Benchmark for Er4NiCd (F-43m)

### Lattice constant a
| source | value | notes |
|---|---|---|
| DFT-PBE | 13.36 Å | calculated |
| experiment | 13.333 Å | Guinier powder X-ray diffraction |